DFT results

| formula | space group | case | method | remark | result | measured |
|---|---|---|---|---|---|---|
| NbCoSn | F-43m | +1.5% biaxial strain in the (001) plane, other dimensions held | DFT (PBEsol) | - | lowest zone-center optical phonon frequency (negative if imaginary) 196.9 cm⁻¹ | - |
| BaPbSn2O6 | P4/mmm, #123 | - | DFT (r2SCAN) | - | lattice parameter along the a axis 4.109 Å; unit cell dimension c 8.211 Å; density 8.119 g/cm3; average nearest-neighbour interatomic distance 2.218 Å | - |
| WHfO4 | Cmmm, #65 | fixed WTiO4 cell | DFT (PBE) | - | average nearest-neighbour interatomic distance 1.968 Å; mean distance d_avg of the 6 nearest atoms from the Hf site 2.029 Å | - |
| InGa3As2Sb2 | Amm2, #38 | - | SCAN | doubtful: it includes the strain energy of another functional's geometry | ΔHf -0.22 eV atom⁻¹ | - |
| CoNiAl | Cm, #8 | biaxially strained by +2% in the (001) plane | DFT (PBE) | - | average volume per atom 11.9 Å^3/atom | - |
| AgNi2Al | P3m1, #156 | biaxially strained by -3.6% in the (10-10) plane | DFT (PBE) | - | average volume per atom 13.2 Å^3/atom | - |
| TaMoSe3S | P3m1 | - | PBE+D3(BJ) | - | average volume per atom 19.9 Å^3/atom | - |
| hcp Rh | P63/mmc | - | revPBE | - | calculated band gap 0.00 eV | Rh (phase not stated): band gap = 0 eV (a metal, no gap) |
| LaNiZn2 | Cmmm | - | DFT (PBEsol) | - | calculated band gap 0.00 eV | - |
| MgPbO2 | P4mm | - | rev-vdW-DF2 | doubtful | unit cell dimension c 4.392 Å | - |
| β-tridymite SiO2 | P63/mmc | - | DFT (PBEsol) | - | average volume per atom 17.0 Å^3/atom | volume = 15.23 Å³/atom (diffraction) |
| HgZnTe2 | P-4m2 | -2.25% uniaxial strain along [110] | PBE+D4 | - | lowest zone-center optical phonon frequency (negative if imaginary) -102.0 cm⁻¹ | - |
| anatase TiO2 | I41/amd | +0.8% biaxial strain in the (100) plane | CHGNet 0.3.0 (machine-learned potential) | - | average volume per atom 11.8 Å^3/atom | unstrained TiO2 (I41/amd): volume = 11.35 Å³/atom (298 K, diffraction) |
| Sn2HfS5Se | P3m1, #156 | - | PET-MAD-S 1.6 (machine-learned potential) | doubtful: it includes the strain energy of another functional's geometry | ΔHf -0.93 eV atom⁻¹ | - |
| In5Sn | C2/m, #12 | biaxially strained by -0.75% in the (010) plane | DFT (PBEsol) | - | longest In bond length in the first coordination shell 3.456 Å; strain component in the direction normal to (010) 0.948 % | - |
| InB4P5 | Cm, #8 | - | PET-OMat-S (machine-learned potential) | - | average volume per atom 13.9 Å^3/atom | - |
| Ru | Fm-3m | - | DFT (PBEsol) | - | bulk modulus B0 339 GPa | Ru (P63/mmc): bulk modulus = 320.8 GPa (298 K, isothermal) |
| Fe3Sn | Fm-3m | spins alternating (110) planes | DFT (r2SCAN) | - | net spin moment 0.00 μ_B/atom | Fe3Sn (P63/mmc): saturation moment per atom = 1.7 μB (single crystal, 2 K, SQUID magnetometry) |
| NbTi3O8 | Immm, #71 | biaxially strained by -1.5% in the (001) plane | DFT (PBEsol) | - | average volume per atom 10.5 Å^3/atom | - |
| Mg2Cd4Se3Te3 | P3m1, #156 | fixed Mg2Zn4Se3Te3 cell | DFT (PBE) | - | effective mass of electrons 0.12 m0 | - |
| Hf4AgZnAl6 | C2/m, #12 | - | LAK | doubtful: it includes the strain energy of another functional's geometry | ΔHf -0.41 eV atom⁻¹ | - |
| Si2CO6 | C2, #5 | -2.4% uniaxial deformation along [010] | DFT (PBE) | - | effective mass of electrons 0.74 m0 | - |
| Hg3AsSe4I | P6_3mc, #186 | sheared by +1.12% between the [1-100] and [11-20] axes | PBE+D3(BJ) | - | strain-induced change in total energy 0.210 meV per atom; shear stress τ 0.215 GPa | - |
| stage-2 LiC12 | - | -1.2% uniaxial deformation along [1-100] | PBE+D3(BJ) | - | mean transverse strain ε_trans 0.053 % | - |
| IrCoSi | Pm, #6 | - | DFT (PBEsol) | - | DOS near EF (about ±0.4 eV) 0.758 states/eV per atom; spin polarisation in the vicinity of the Fermi level -3.10 %; largest on-site spin moment 0.543 μ_B | - |
| MnAu | Pm-3m, #221 | fixed MnZn cell | AM05 | - | DOS near EF (about ±0.4 eV) 0.621 states/eV per atom; largest on-site spin moment 3.185 μ_B | unstrained MnAu (body-centred tetragonal, c/a < 1, P4/mmm): ordered moment = 4.2 μB (for Mn) |
| Au3AgCuIn | P-6m2 | at 2.5 GPa | vdW-DF | - | average volume per atom 18.7 Å^3/atom | - |
| MnFeNi6 | P4/mmm, #123 | - | PET-OMat-S (machine-learned potential) | without LO-TO splitting | highest Γ-point phonon frequency 283 cm⁻¹ | - |
| magnesia | P4_2/mnm, #136 | uniaxial ε_[001] = +2%, ε⊥ = 0 | rigid-ion Morse (force field) | - | strain-induced change in total energy 2.901 meV per atom; stress along the uniaxial loading direction (positive for tension) 3.649 GPa | - |
| CdZn3O4 | R3m, #160 | biaxially strained by +1.5% in the (0001) plane, cell otherwise fixed | MACE-MPA-0+D3(BJ) (machine-learned potential) | - | strain-induced change in total energy 4.686 meV per atom; average in-plane stress (tensile positive) 3.686 GPa | - |
| Si5C4Ge | P3m1 | at 12 GPa | DFT (PBEsol) | doubtful: the cell's symmetry or starting geometry may have kept it from a lower structure | average volume per atom 11.1 Å^3/atom | - |
| lithium metathiogermanate | Cc, #9 | - | PET-OMat-S+D3(BJ) (machine-learned potential) | - | bulk modulus B0 39 GPa | - |